Computed values

Compound & Symmetry & System & Method & Remark & Result & measured \\
\hline
monoclinic ZrSi$_{2}$N$_{4}$ & #6 & -3.6% uniaxial strain along [010] & DFT-r2SCAN & doubtful & m$_{h}$* (harmonic average over directions) 1.310 m₀ & - \\
rhombohedral LaSc$_{2}$AlO$_{6}$ & #155 & - & DFT-PBE & - & m$_{h}$* (harmonic average over directions) 1.465 m₀ & - \\
NaLiNb2O6 & R3 & +2% biaxial strain in the (11-20) plane & DFT-PBEsol & doubtful & m$_{h}$* (harmonic average over directions) 3.388 m₀ & - \\
tetragonal Sr$_{3}$HfZr$_{2}$O$_{9}$ & #123 & - & DFT-PBE & doubtful & m$_{h}$* (harmonic average over directions) 1.281 m₀ & - \\
MgSnO2 & P4mm & - & DFT (LDA) & doubtful & m$_{h}$* (harmonic average over directions) 1.615 m₀ & - \\
Mg4ZrN4 & P-43m & - & optB88-vdW & - & m$_{h}$* (harmonic average over directions) 1.209 m₀ & - \\
monoclinic WMo$_{3}$S$_{6}$Se$_{2}$ & #8 & - & DFT-PBE & - & m$_{h}$* (harmonic average over directions) 0.789 m₀ & - \\
AuCuIn2O4 & C2/m & -2.4% uniaxial strain along [100], other dimensions held & vdW-DF & doubtful & m$_{h}$* (harmonic average over directions) 0.927 m₀ & - \\
rhombohedral CdZnSi$_{2}$O$_{6}$ & #146 & +1.5% biaxial strain in the (0001) plane & DFT-r2SCAN & doubtful & m$_{h}$* (harmonic average over directions) 2.232 m₀ & - \\
tetragonal BaCaTi$_{2}$O$_{6}$ & #99 & - & PBEsol+U & doubtful & m$_{h}$* (harmonic average over directions) 1.528 m₀ & - \\
monoclinic Cd$_{4}$SiS$_{6}$ & #9 & - & DFT-PBEsol & - & m$_{h}$* (harmonic average over directions) 1.128 m₀ & - \\
orthorhombic trilithium tantalate & #31 & - & DFT-r2SCAN & doubtful & m$_{h}$* (harmonic average over directions) 3.638 m₀ & - \\
In2SeS & P63mc & - & DFT (LDA) & - & m$_{h}$* (harmonic average over directions) 0.138 m₀ & - \\
2H-AlCuO$_{2}$ & #194 & at 3 GPa & LAK & doubtful & m$_{h}$* (harmonic average over directions) 6.088 m₀ & AlCuO2 (delafossite 3R, R-3m) at ambient pressure: hole mass = 0.6 m_e (single crystal, in the basal plane, 300 K, ARPES) \\
zinc blende copper monochloride & - & - & r2SCAN+D3(BJ) & - & m$_{h}$* (harmonic average over directions) 0.956 m₀ & hole mass = 2 m_e (experimental value from a literature table) \\
hexagonal NaLiS & #194 & - & DFT-PBEsol & - & m$_{h}$* (harmonic average over directions) 0.682 m₀; Voigt–Reuss–Hill shear modulus 22.85 GPa; polycrystalline Young's modulus (Hill) 55.85 GPa; elastic constant C$_{11}$ 85.36 GPa; elastic constant C$_{12}$ 30.14 GPa; elastic constant C$_{13}$ 20.40 GPa & - \\
tetragonal Ba$_{2}$TiSnO$_{6}$ & #123 & - & DFT-PBE & doubtful & m$_{h}$* (harmonic average over directions) 1.139 m₀ & - \\
Mo$_{4}$Se$_{7}$S & - & two-dimensional crystal, +2% biaxial strain in its plane & DFT-PBE & doubtful & m$_{h}$* (harmonic average over directions) 0.587 m₀ & - \\
monoclinic SnSiGe$_{2}$O$_{8}$ & #10 & - & PBEsol+D3(BJ) & doubtful: the differences between the cells may be largely numerical noise or rounding & m$_{h}$* (harmonic average over directions) 1.451 m₀ & - \\
orthorhombic hafnium zirconate & #59 & - & DFT-PBEsol & doubtful & m$_{h}$* (harmonic average over directions) 1.680 m₀ & - \\
TiSiO4 & P2 & - & DFT-PBEsol & doubtful & m$_{h}$* (harmonic average over directions) 2.165 m₀ & - \\
argutite (germanium(IV) oxide) & - & at 6 GPa & DFT-r2SCAN & - & m$_{h}$* (harmonic average over directions) 1.270 m₀ & - \\
tetragonal SnWO$_{5}$ & #107 & at 12 GPa & DFT-PBE & doubtful & m$_{h}$* (harmonic average over directions) 1.548 m₀ & - \\
Sr2MgWO6 & I4/m & -2% biaxial strain in the (001) plane & revPBE+SOC & doubtful & m$_{h}$* (harmonic average over directions) 2.511 m₀ & - \\